DFT results

| Formula | Space group | Case | Method | Remark | Volume [Å³/atom] | measured |
|---|---|---|---|---|---|---|
| Ba4Pd4Te3Se | Imm2 | biaxially strained by +3% in the (010) plane | PBEsol | - | 28.2 | - |
| Sr2Mg2Au2Si3Ge | C2 | - | PET-MAD-S 1.6 (machine-learned potential) | - | 20.8 | - |
| InGaAlSb2As | Cc | - | r2SCAN+D3(BJ)-ATM | - | 28.3 | - |
| CsLaS2 | R-3m | - | PET-OMat-S (machine-learned potential) | - | 33.1 | - |
| TaRhNiLi | I-4m2 | - | PBEsol | - | 13.2 | - |
| Na3Ba2CaP2Sb | Amm2 | - | PBEsol | - | 27.6 | - |
| MgY2SiN4 | I-42m | - | MACE-MPA-0 (machine-learned potential) | - | 14.5 | - |
| YGe3 | Pm-3m | - | HSE06 | - | 19.9 | - |
| TiW5Si4 | P4/mmm | - | HSE06 | - | 14.4 | - |
| Pt3Se4Te2 | P3m1 | under 2 GPa pressure | r2SCAN+D3(BJ) | - | 21.1 | - |
| GaAlN2 | R-3m | - | SCAN+rVV10 | - | 8.8 | - |
| Ca6ZrSe8 | Fm-3m | under 4 GPa pressure | PET-OMat-S+D3(BJ) (machine-learned potential) | - | 24.5 | - |
| Au5In | C2/m | - | r2SCAN | - | 18.1 | - |
| bct Si | I4/mmm | -0.75% uniaxial strain along [001] | PBEsol | - | 21.1 | unstrained Si (Fd-3m): volume = 20.02 Å³/atom (298 K, diffraction) |
| BaSrW2O8 | I-4m2 | - | r2SCAN | - | 18.1 | - |
| FeB-type ZrSi | - | - | PET-OMat-S (machine-learned potential) | - | 17.7 | volume = 17.41 Å³/atom (diffraction) |
| Nb5Ga | P2/m | [100] axis strained uniaxially by +0.75% | MACE-MPA-0 (machine-learned potential) | - | 17.7 | - |
| beta-Ge3N4 | P6_3/m | under 5 GPa pressure | optB88-vdW | - | 12.4 | - |
| Ca3Ga2O6 | I4/mmm | at 9 GPa | r2SCAN+D3(BJ)-ATM | - | 11.5 | - |
| SiSe2O6 | P21/c | - | PBEsol | - | 12.9 | - |
| wurtzite ZnTe | P6_3mc | - | PBEsol | - | 27.9 | volume = 27.59 Å³/atom (diffraction) |
| W5Mo4 | I4/mmm | under 10 GPa pressure | optPBE-vdW | - | 15.6 | - |
| Hf2GaO | Cm | - | PBEsol | - | 15.1 | - |
| Y3ZnAl2 | P4/mmm | - | optPBE-vdW | - | 23.4 | - |
| ordered Ga0.125Al0.875As | P3m1 | - | r2SCAN+rVV10 | - | 22.7 | - |
| TiNi2Si2 | P4/mbm | - | PBEsol | - | 12.0 | - |
| Rb2KZrOF5 | I4mm | - | PBEsol | - | 19.1 | - |
| Li2CdF6 | Fm-3m | - | PBEsol | - | 13.0 | - |
| FeCo4 | I4/m | - | HSE06 | - | 11.9 | - |
| ordered CdS0.8Te0.2 | I-4 | - | PBEsol | - | 26.3 | - |
| InGa6P5As2 | R3m | -0.75% uniaxial strain along [11-20] | r2SCAN | - | 21.6 | - |
| Co2ZnSn | I4/mmm | - | HSE06 | doubtful | 15.1 | - |